Computed values

| Formula | Space group | System | experimental value | Theory | Remark | Result |
|---|---|---|---|---|---|---|
| TiN | - | - | volume 9.51 Å³/atom (diffraction) | DFT (LDA) | - | volume 9.1 Å³ per atom |
| VNbCSi | R3m | - | - | DFT-PBE | - | density of states within about 0.2 eV of the Fermi level 0.916 states/eV per atom; mean Fermi velocity 3.437 10⁵ m/s |
| Al₇P₄As₂Sb | Cm | - | - | GFN1-xTB (tight binding) | - | bulk modulus 70 GPa |
| anti-CdCl2-type Cs2O | R-3m | -0.75% biaxial strain in the (0001) plane | unstrained Cs2O (R-3m): volume 33.10 Å³/atom (diffraction) | PET-MAD-S 1.6 (machine-learned potential) | doubtful: it relaxed to a cell whose proportions differ from the given one's by over 8% | volume 32.7 Å³ per atom |
| La₂FeAlO₆ | P4/mmm | - | - | vdW-DF-cx | doubtful | spin polarisation near the Fermi level -75.84 % |
| ScPb₂TaO₆ | Pmm2 | biaxial ε_∥ = +1%, (001) plane | - | DFT-PBEsol | - | longest distance from Pb to its first shell of neighbours 2.668 Å; strain normal to the (001) plane -0.823 % |
| W3MoO12 | P4 | - | - | DFT-PBE | doubtful | hole mass (harmonic mean over directions) 5.990 m_e |
| Ti5SiN8 | F-43m | - | - | SevenNet-0+D3(BJ) (machine-learned potential) | - | volume 10.3 Å³ per atom |